Q: What does MACE-MPA-0 (machine-learned potential) give for SrIn5O8 [F-43m, no. 216]?
A: The longitudinal sound velocity vl (polycrystalline) is 5.063 km/s, the polycrystalline shear wave velocity is 2.326 km/s and the θD from elastic constants is 314.0 K.

Q: What does PBEsol give for CoRu2Sb [Fm-3m, no. 225]?
A: The magnetic moment per atom is 0.67 μB per atom.

Task: estimate the PET-OMAD-S (machine-learned potential) result for MgAg2SnSe4 [I-42m] (remark: without LO-TO splitting).
Answer: highest-frequency Γ mode without LO–TO splitting 275 cm^-1

Q: What does r2SCAN give for krypton (Kr) [Fm-3m, no. 225] (pressurized to 2 GPa)?
A: The electron band mass is 0.41 m_0.
Experimentally, Kr (solid, Fm-3m) at ambient pressure has an electron mass of 0.5 m_e (from Wannier series of methyl iodide impurity, impurity absorption spectra).

Q: What does SevenNet-l3i5 (machine-learned potential) give for boron monophosphide (BP) [P4_2/mnm, no. 136]?
A: The V/N is 12.0 Å³/atom.
In the lab, BP (F-43m) shows a volume of 11.68 Å³/atom (diffraction).

Task: estimate the N12 result for ScTaCo4Ga2 [P-6m2, no. 187].
Answer: magnetic moment per atom 0.07 μB per atom

Task: estimate the optB86b-vdW result for Ni12InSi3 [P4/mmm, no. 123] (remark: doubtful: it includes the strain energy of another functional's geometry).
Answer: ΔHf -0.35 eV per atom

Q: What does HSE06 give for BaCo2F6 [P-31m, no. 162]?
A: The reflectance R at λ = 589 nm is 3.323 %, the refractive index n (λ = 589 nm) is 1.446, the k at 589 nm is 0.000, the refractive index n (λ = 193 nm) is 1.509 and the k at 193 nm is 0.000.

Task: estimate the PET-OMat-S (machine-learned potential) result for CeRuCo [Imma].
Answer: V/N 16.4 Å³/atom

Task: estimate the PBEsol result for Fe3Co2Pt [P-3m1, no. 164].
Answer: V/N 11.9 Å³/atom

Q: What does WC give for Mg2Ni10As3P [C2, no. 5]?
A: The density of states within about 0.4 eV of the Fermi energy is 0.629 states/eV per atom.

Q: What does r2SCAN give for KMoBr6 [R-3m, no. 166]?
A: The magnetic moment per atom is 0.12 μB per atom.

Task: estimate the PET-OMat-S (machine-learned potential) result for K2BrI [P4/mmm] (remark: without LO-TO splitting).
Answer: highest-frequency Γ mode without LO–TO splitting 120 cm^-1

Q: What does PET-OMat-S (machine-learned potential) give for Sc2AgMg [Cmcm, no. 63] (remark: without LO-TO splitting)?
A: The highest-frequency Γ mode without LO–TO splitting is 273 cm^-1.

Task: estimate the MACE-MPA-0 (machine-learned potential) result for Fe2Pt3Mn2 [C2/m, no. 12] (remark: not the ground state).
Answer: polycrystalline shear modulus in the Voigt-Reuss-Hill approximation 69.82 GPa, E_Hill 183.8 GPa, Poisson's ratio (Voigt–Reuss–Hill average) 0.316, longitudinal sound velocity vl (polycrystalline) 4.388 km/s, polycrystalline shear wave velocity 2.277 km/s and θD from elastic constants 313.2 K

Task: estimate the r2SCAN result for Hg4Ag [I4/m, no. 87] (remark: doubtful).
Answer: average nearest-neighbor distance 3.047 angstrom, a-axis length 6.977 angstrom and c 4.749 angstrom

Q: What does r2SCAN+D3(BJ) give for NbOBrI2 [C2/m, no. 12] (under biaxial strain of +1% in the (010) plane)?
A: The d_max from Nb to its first coordination shell is 1.928 angstrom and the out-of-plane strain ε⊥ for the (010) orientation is -0.050 %.

Q: What does PBEsol give for W2Ir4CuNi [P4/nmm, no. 129] (under biaxial strain of +3% in the (001) plane)?
A: The density of states within about 0.4 eV of the Fermi energy is 0.650 states/eV per atom, the strain energy is 27.46 meV/atom and the half-trace of the in-plane stress tensor (compression negative) is 10.30 GPa.

Q: What does MS2 give for NbW8 [I4/mmm, no. 139] (under biaxial strain of +3% in the (001) plane)?
A: The density of states within about 0.2 eV of the Fermi energy is 0.415 states/eV per atom.

Task: estimate the EAM (force field) result for Fe3CoPd2Ni6 [P4mm, no. 99] (under biaxial strain of +1.5% in the (110) plane).
Answer: strain energy 3.716 meV/atom and half-trace of the in-plane stress tensor (compression negative) 3.302 GPa

Q: What does HSE06 give for AgPd2Zn [P4/mmm, no. 123] (relaxed from P4/mmm) (remark: without LO-TO splitting)?
A: The highest-frequency Γ mode without LO–TO splitting is 206 cm^-1.

Task: estimate the HSE06 result for ScAg5As [P4/mmm] (-1% biaxial strain in the (001) plane).
Answer: calculated energy gap 0.00 eV

Q: What does PET-OMat-S (machine-learned potential) give for B7As3Sb4 [R3, no. 146] (under biaxial strain of -2.4% in the (0001) plane)?
A: The strain energy is 17.21 meV/atom and the half-trace of the in-plane stress tensor (compression negative) is -7.352 GPa.

Task: estimate the r2SCAN+D3(BJ) result for Zn2PbTe4 [I-42m, no. 121].
Answer: density of states within about 0.2 eV of the Fermi energy 0.202 states/eV per atom